Simulation summary

compound	symmetry	system	measured	theory	remark	computed band-gap energy [eV]
palladium diselenide	No. 58	-	PdSe2 (layered pentagonal, Pbca): band gap 0.5 eV (optical transmission and reflection)	DFT-r2SCAN	-	0.0
CrSeCl	No. 59	-	-	DFT-HSE06	-	1.1
Pd4LiH3	No. 119	-	-	DFT-PBEsol	-	0.0
TlAu2Sb	No. 26	no spin	-	DFT-r2SCAN	-	0.0
BaCs4I6	No. 139	-	-	DD-RSH-CAM with spin-orbit coupling	-	5.2
ordered RbTlI2.5Br1.5	No. 99	-	-	DFT-r2SCAN	-	2.1
molybdenum ditelluride	No. 194	-	band gap 0.94 eV (room-temperature photoluminescence)	DD-r2SCANH with spin-orbit coupling	-	0.8
Zr2LaNaO6	No. 26	-	-	DFT-HSE06	-	5.8
PbZn2S2	P3m1	-	-	DFT-PBEsol	-	0.0
scandium borate	No. 36	-	-	DFT-r2SCAN	-	4.9
rhombohedral bismuth triiodide	-	-	band gap 1.7 eV	r2SCAN+rVV10	-	2.7
ZrSi2-type LuGe2	-	-	band gap 0 eV (ZrSi2 type, a metal, no gap)	DFT-r2SCAN	-	0.0
YCa3S4	No. 139	-	-	DFT-PBEsol	-	0.0
Cr2SeSCl2	No. 25	-	-	DFT-HSE06	-	1.4
TbPd2P2	P4/nmm	-	-	DFT-r2SCAN	4f levels left out	0.0
InGa3TeSe3	R3m	-	-	DFT-HSE06	-	1.4
ordered K0.5Na0.5MgF3	No. 107	-	-	DFT-r2SCAN	-	7.5
Ba2Li3F7	No. 113	-	-	DFT-HSE06	-	8.7
RbLiCl2	P3121	-	-	DFT-r2SCAN	-	5.8
ordered Na0.5Li0.5ZnSb	No. 115	-	-	DFT-HSE06	-	1.0
Sn2CaF6	No. 2	-	-	DFT-HSE06	-	4.3
Zn2Hg4N	No. 164	-	-	DFT-r2SCAN	-	0.0
LaPb2NaSe4	No. 139	-	-	DFT-HSE06	-	1.4
ZnBaB2O5	No. 5	-	-	DD-r2SCANH with spin-orbit coupling	-	7.4